Crystal  Symmetry  Case  Theory  Result  measured
inverse Heusler GaCoFe2  -  -  DFT-LDA  atomic volume 10.8 Å3/atom  GaCoFe2 (Fm-3m): volume 11.99 Å³/atom (diffraction)
millerite (NiS)  R3m, rhombohedral  -  rVV10  ΔE_f -0.37 eV/atom  formation enthalpy -82 kJ/mol (millerite, 298.15 K)
ThO2  Fm-3m  -  PET-MAD (a learned potential that was trained on r2SCAN), at its own relaxed structure and not DFT's  atomic volume 14.7 Å3/atom  volume 14.57 Å³/atom (diffraction)
half-Heusler CoTiSb  F-43m, cubic  -  DFT (PBEsol)  v_L 5.89 km s⁻¹; transverse sound velocity v_t 3.27 km s⁻¹; Debye temp. 426 K  longitudinal speed of sound 5.691 km/s (half-Heusler, ceramic), transverse speed of sound 3.237 km/s, Debye temperature 416 K (polycrystal, from elastic constants, from speeds of sound)
InBr  Cmcm  -  r2SCAN meta-GGA  ΔE_f -0.77 eV/atom  formation enthalpy -175.3 kJ/mol, or -0.9084 eV/atom (298 K)
KBaB5O9  P21/c  on the r2SCAN structure  mTASK  calculated energy gap 8.54 eV  -
In2SrAs2  P63/mmc, hexagonal  -  BLYP  unit cell dimension a 4.398 Å; cell parameter along the c axis 18.639 Å  a = 4.222, c = 18.11 Å (hexagonal EuIn2P2 type, single crystal, 200 K, single-crystal X-ray diffraction)
CsIO3  R3m, rhombohedral  on the r2SCAN structure  HSE06 with spin-orbit coupling  calculated energy gap 4.10 eV  band gap 4.2 eV (powder)